Calculated properties

crystal, space group, system, theory, remark, theoretical band gap [eV], experimental value
Al5PAs3Sb, "Imm2, orthorhombic", -, HSEsol, -, 1.7, -
lonsdaleite-type Sn(0001), -, "slab thickness 11.6 Å, H-passivated", RPBE, -, 0.0, "bulk Sn (α): band gap = 0.0 eV (300 K, direct)"
WTiMo2Te8, "Pm, monoclinic", "free-standing 2D crystal, 2-layer slab", PBE+D3(BJ), -, 0.0, -
ZrTiSe4, P2/m, "sheet, 4 layers", DFT-LDA, -, 0.0, -
AlN, F-43m, "(110) surface, 18.6 Å film", HSE06 hybrid DFT, -, 4.0, "bulk AlN (zincblende, F-43m): band gap = 5.34 eV"
Li2BiNbO6(11-20), "R-3, rhombohedral", d_slab = 5.1 Å, vdW-DF-cx, -, 1.2, -
T2-MgAl2C2(10-11), -, d_slab = 10.5 Å, PW91, -, 1.7, -
B20 RhSi(0 0 1), "P213, cubic", d_slab = 9.4 Å, DFT (PBE), -, 0.0, -
ZrOSe(1 0 0), "P4/nmm, tetragonal", d_slab = 9.1 Å, DFT (PBE), -, 1.1, -
6H-PbI2, P3m1, "sheet, 1 layer", HSE06@PBE, -, 3.3, "PbI2 (R-3m): band gap = 2.98 eV (film, 1 layer, scanning tunnelling spectroscopy)"
Mg2ZnCd3O6, Cm, -, WC, -, 0.6, -
beta-NaS(11-20), -, d_slab = 4.5 Å, HSE06@PBE, -, 2.8, -
C, Fd-3m, "(111) surface, 12.3 Å film, hydrogen-capped", HSE06 hybrid DFT, -, 3.3, "bulk C (diamond, Fd-3m): band gap = 5.47 eV (300 K)"
InBi, P4/nmm, "(001) surface, 9.8 Å film", revPBE, -, 0.0, -
Nb2CN(0 0 1), "Pmmn, orthorhombic", d_slab = 6.3 Å, r2SCAN meta-GGA, -, 0.0, -
PdTe2, P-3m1, "(11-20) surface, 8.1 Å film", r2SCAN meta-GGA, -, 0.0, "bulk PdTe2 (C6, P-3m1): band gap = 0 eV (a metal, no gap)"
PbSb2Te4, "R-3m, rhombohedral", -, HSE06 hybrid DFT, -, 0.4, -
Pb3STe2(10-10), "P-3m1, trigonal", d_slab = 11.7 Å, HSE03, -, 0.7, -
Ga4AlSb5(1 0 0), "Imm2, orthorhombic", d_slab = 4.4 Å, DFT (PBE), -, 1.0, "Al0.2Ga0.8Sb (alloy, F-43m): band gap = 0.94 eV (300 K, cast ingot, p-type 8.6e17 to 2.8e18 cm-3, optical)"
SnPb2SeTe2(10-10), "P-3m1, trigonal", d_slab = 11.5 Å, HSE06 hybrid DFT, -, 0.7, -
SnSi2O6, "C2, monoclinic", -, WC, -, 3.4, -
Sn3GeS5Se3, -, free-standing 2D crystal, HSE06 hybrid DFT, -, 1.4, -
Ga3Sc2AlN6, "P31m, trigonal", -, GW (G0W0 from PBE), -, 3.5, -
B2NP(11-20), "R3m, rhombohedral", d_slab = 8.7 Å, DFT (PBEsol), doubtful: the gap is so narrow that the bands may be crossed or inverted, 0.1, -
ZnSiCS, "R3m, rhombohedral", -, GLLB-SC, -, 2.0, -
Al2S3, "R-3c, rhombohedral", -, GW (G0W0 from PBE), -, 3.6, Al2S3 (P61): band gap = 4.1 eV
Sn3PtSe7S, "Cm, monoclinic", -, HSE06@PBE, -, 0.8, -
Ga3AlAs4(0 1 0), "Cm, monoclinic", d_slab = 8.1 Å, HSE06@PBE, -, 2.0, "Ga0.75Al0.25As (alloy, F-43m): band gap = 1.81 eV (film, 300 K, direct, reflectivity)"
Hf2Zr3TiC2N4, "Amm2, orthorhombic", -, DFT (PBEsol), -, 0.0, -
MgGeAs2, "I-42d, tetragonal", -, HSE06 hybrid DFT, -, 1.3, -
HfSiC2(11-20), "P3m1, trigonal", d_slab = 4.9 Å, DFT (PBEsol), -, 0.0, -
Si2GeSn(11-20), "R3m, rhombohedral", "slab thickness 4.1 Å, H-passivated", r2SCAN meta-GGA, -, 2.2, -